When LaGaO3 [Imma] (+1.5% biaxial strain in the (010) plane) is calculated with GGA-PBEsol, the energy relative to the unstrained cell is 5.030 meV/atom and the mean in-plane stress, positive in tension is 4.535 GPa. When CuNb [Pm-3m] is calculated with LDA (remark: doubtful), the density of states within about 0.2 eV of the Fermi level is 0.654 states/eV per atom. When Ge3Bi2Te6 [R3m] (-1.6% isotropic strain within the (0001) plane) is calculated with rev-vdW-DF2, the strain normal to the (0001) plane is 1.871 %. We ran GGA-PBE on Ag3Au3Sn2 [R-3m] and found that its density is 12.05 g/cm³, its mean distance to the nearest neighbour is 2.886 Å, its lattice constant a is 4.833 Å, its lattice constant c is 23.54 Å and its mean distance from the Au site to its 8 nearest neighbours is 2.916 Å. We ran PET-OMat-S (machine-learned potential) on InSr2SbS6 [Pmm2] and found that its bulk modulus is 39 GPa. We ran MACE-MPA-0 (machine-learned potential) on B20 MnSi (+1.6% axial strain in the [111] direction) and found that its volume is 11.9 Å³/atom. Measurements on unstrained MnSi (P213) find a volume of 11.82 Å³/atom (diffraction). We ran PBE+U on VLiSi2O6 pyroxene and found that its net moment is 0.00 μB/atom. When ZrLa2CaO6 [P21/c] is calculated with SevenNet-0+D3(BJ) (machine-learned potential), the volume is 14.5 Å³/atom. We ran PET-OMat-S (machine-learned potential) on Al8Pd4Th [I4/mmm] (lattice fixed to that of ThCu4Al8) and found that its shear modulus (Hill average) is 78.42 GPa, its Young's modulus (Hill average) is 201.9 GPa, its elastic constant C11 is 274.2 GPa, its elastic constant C12 is 96.05 GPa, its elastic constant C13 is 88.56 GPa and its elastic constant C33 is 332.3 GPa. We ran GGA-PBEsol on ZrGe2N4 [R3m] (+1.5% axial strain in the [0001] direction) (remark: doubtful) and found that its hole mass (harmonic mean over directions) is 0.503 m_e. When YLuV2O8 [I-4m2] (+3% biaxial strain in the (001) plane) is calculated with GGA-PBE, the volume is 13.8 Å³/atom. When Co5Pd3Pb2Ge2 [Pmm2] (at 4.5 GPa) is calculated with GGA-PBE, the density of states within about 0.4 eV of the Fermi level is 0.965 states/eV per atom, the spin polarisation near the Fermi level is -26.11 % and the largest spin moment on one atom is 1.176 μB. We ran r²SCAN on MgCd5S5Se [P3m1] (pressure: 0.5 GPa) and found that its lattice constant a is 4.157 Å, its lattice constant c is 20.29 Å, its density is 4.516 g/cm³, its mean distance to the nearest neighbour is 2.533 Å and its mean distance from the Mg site to its 4 nearest neighbours is 2.512 Å. When an atomically thin sheet of ZrHfO4 (in-plane uniaxial ε = +2%, ⊥ shortest lattice translation, other dimensions kept constant) is calculated with GGA-PBEsol (remark: without LO-TO splitting), the top optical phonon is 630 cm-1. We ran GGA-PBE on InSc3N4 [Pmmm] and found that its energy of formation is -1.32 eV/atom. When AlGaP2 [P3m1] (-3% [11-20] uniaxial strain, lateral dimensions fixed) is calculated with GGA-PBEsol, the static permittivity is 11.4. When an atomically thin sheet of MoWO6 is calculated with GGA-PBE (remark: doubtful: it includes the strain energy of another functional's geometry), the energy of formation is -1.99 eV/atom. When HgSr [Pm-3m] is calculated with PW91, the volume is 32.3 Å³/atom. In experiments on it, the volume is 30.93 Å³/atom (diffraction). When CuLiS [P42/mmc] is calculated with GGA-PBEsol, the density is 4.072 g/cm³ and the mean distance to the nearest neighbour is 2.387 Å. When MnCuAsO4 [Pnma] is calculated with PBE+U, the largest spin moment on one atom is 4.630 μB. When AlMnGd3S7 [P63] is calculated with PBE+U, the volume is 21.3 Å³/atom. We ran MACE-MPA-0 (machine-learned potential) on rutile TiO2 [P42/mnm] (+1% biaxial strain in the (001) plane, other dimensions held) and found that its lowest optical phonon at the zone centre (negative if imaginary) is -140.9 cm⁻¹. When Cd3ZnS3Se [Pm] is calculated with r²SCAN, the hole mass (harmonic mean over directions) is 0.406 m_e. We ran GGA-PBE on Nb2TaC3 [Cmmm] (remark: doubtful: it includes the strain energy of another functional's geometry) and found that its energy of formation is -0.63 eV/atom.